Calculated properties

[GGA-PBEsol] VCoNi₂Si₅ (vanadium cobalt nickel silicide) [Imm2, No. 44], (010) facet, 3.8 Å slab: E_vac − E_VBM = 4.56 eV
[HSE] B4PAsSb2 [R3m] (remark: doubtful: it includes the strain energy of another functional's geometry): heat of formation = 0.12 eV/atom
[HSE] β-gallium(III) nitride, Au_{Ga} defect, substitution level 1/16: calculated largest gap near EF = 1.299 eV, calculated HOMO-LUMO gap = 0.000 eV, total spin moment per cell = 2 Bohr magnetons, largest on-site spin moment = 0.500 Bohr magnetons; vs measured: undoped GaN (zincblende, F-43m): band gap = 3.3 eV (0 K)
[GGA-PBEsol] NbCo3 [Pmmn] (remark: doubtful): net magnetic moment μ = 0.38 μB/atom; vs measured: NbCo3 (C15, Fd-3m): saturation moment per atom = 0.128 μB
[HSE] intermetallic Sc₂CoAl₃ [P6₃/mmc, No. 194], neutral Co_{Sc} defect, 36-atom supercell (remark: doubtful: the cells may be in different spin or electronic states, so their differences needn't come from the stated change): average DOS within approximately ±0.4 eV of the Fermi level = 0.375 states/eV per atom
[r²SCAN] intermetallic Sr₂PdAg₃Ga₄ [P-4m2, No. 115] (remark: doubtful: the k-mesh, or the interpolation on it, may be too coarse): unit-cell parameter a = 4.426 Å, cell length c = 10.90 Å
[PBEsol+SOC] SrAgVTe₃ (strontium silver vanadium telluride) [P2₁/m, No. 11], (100) facet, 7.6 Å slab: average DOS within approximately ±0.2 eV of the Fermi level = 0.631 states/eV per atom, largest on-site spin moment = 2.108 Bohr magnetons, maximum absolute local orbital moment = 0.032 Bohr magnetons
[GGA-PBEsol] SrPdAgSi₂ (strontium palladium silver silicide) [I-4m2, No. 119], (100) facet, 4.3 Å slab: average DOS within approximately ±0.2 eV of the Fermi level = 0.472 states/eV per atom
[HSE] Ti2Rh9Zn [P4/mmm], neutral Zn vacancy, 48-atom cell: average DOS within approximately ±0.4 eV of the Fermi level = 0.603 states/eV per atom
[SOGGA] AuAgCuIn [P3m1] (remark: doubtful): average band velocity magnitude at EF = 8.552 10⁵ m/s
[r2SCAN+D3(BJ)] Zr₂TiS₆ (zirconium titanium sulfide) [P-3m1, No. 164], neutral V_{S} defect (site 2 of 3), 36-atom supercell: average outward displacement of the defect's nearest neighbors = 0.047 Å, maximum atomic displacement in the host lattice = 0.151 Å
[PET-MAD-S 1.6 (machine-learned potential)] Ti2As [Pnma], (001) surface, 4.1 Å film: specific surface energy = 1.99 J m-2
[LDA] SrLaCoH₆ (strontium lanthanum cobalt hydride) [F-43m, No. 216], (110) facet, 5.1 Å slab: average DOS within approximately ±0.2 eV of the Fermi level = 0.412 states/eV per atom, spin polarization near EF = 13.77 %, largest on-site spin moment = 0.064 Bohr magnetons
[r2SCAN+D3(BJ)-ATM] Ta3WRu2 [Imma]: heat of formation = -0.35 eV/atom
[AM05] intermetallic Mn₃Au₄ [I4/mmm, No. 139], (110) facet, 11.7 Å slab (remark: not the ground state; doubtful: it includes the strain energy of another functional's geometry): specific surface energy = 1.48 J m-2
[GGA-PBEsol] Zr₂VTe₆ (zirconium vanadium telluride), neutral v_{Te} defect (next to 2 V and 1 Zr) in a sheet, 27-atom supercell, elemental reference states: energy of formation = 1.62 eV
[GGA-PBEsol] thiodithiazyl dichloride, 2D sheet (remark: doubtful): CBM depth below vacuum = 4.57 eV
[r²SCAN] TiSi₇C₈ [Cm, No. 8], neutral V_{Si} defect (site 2 of 7), 32-atom supercell, elemental reference states (remark: doubtful: the cell, or its vacuum, may be too small for this result): energy of formation = 5.93 eV
[r²SCAN] intermetallic MgScCu₂, (10-10) slab, approximately 11 Å thick, indexed in the ordered unit cell, with Pd on the outermost Cu sites: work function φ = 3.71 eV
[GGA-PBEsol] RbSn2Cl5 [Fmmm], Au substituting for Sn, 1 in 8 (remark: doubtful): substitutional energy = 2.58 eV
[CHGNet 0.3.0 (machine-learned potential)] intermetallic CrAl₃ [P6₃/mmc, No. 194]: volume per atom = 14.2 Å³ per atom
[GGA-PBEsol] intermetallic Ni₂InSn [Pmm2, No. 25], neutral Ni_{Sn} defect (site 2 of 3), 24-atom supercell, elemental reference states: energy of formation = 2.35 eV
[HISS] Pb₃SeTe₂ [C2/c, No. 15], (010) facet, 20.2 Å slab: E_vac − E_VBM = 5.04 eV
[HSE] ordered Ge₀.₈₇₅Si₀.₁₂₅ [Pm, No. 6], neutral Geᵢ defect, 64-site supercell, μ_Ge at the Ge-rich limit (remark: doubtful: it includes the strain energy of another functional's geometry): energy of formation = 3.94 eV
[HISS] intermetallic RuRh₂Co [P4/mmm, No. 123], (110) facet, 3.7 Å slab (remark: doubtful: the run may have ended in a false, metastable or unconverged electronic or spin state): work function φ = 4.55 eV
[GGA-PBEsol] intermetallic BaCu₂Ga₅ [Immm, No. 71]: heat of formation = -0.31 eV/atom
[rVV10] zirconium diselenide [R-3m, No. 166], 2D sheet, 3-layer stack: CBM depth below vacuum = 5.39 eV; vs measured: ZrSe2 (P-3m1): electron affinity = 5.02 eV ((001) face, photoemission threshold minus known band gap)
[GGA-PBEsol] In₄GaAl₂P₇ (indium gallium aluminum phosphide) [Imm2, No. 44], S_{P} defect (site 3 of 7), substitution level 1/14: substitutional energy = 0.25 eV
[r²SCAN] intermetallic Au₃Ag₂Sn₃ [P6₃/mcm, No. 193]: heat of formation = -0.04 eV/atom
[HSE] intermetallic TiTaW₄ [Cmmm, No. 65], (100) facet, 8.9 Å slab: work function φ = 4.81 eV
[HSE] MgCdZnS3 [Cm]: calculated largest gap near EF = 3.125 eV, calculated HOMO-LUMO gap = 3.125 eV
[GGA-PBEsol] intermetallic Nb₃WMo₂Co₇ [R3m, No. 160], Ti_{Mo} defect (8-fold site), substitution level 1/8: substitutional energy = -0.51 eV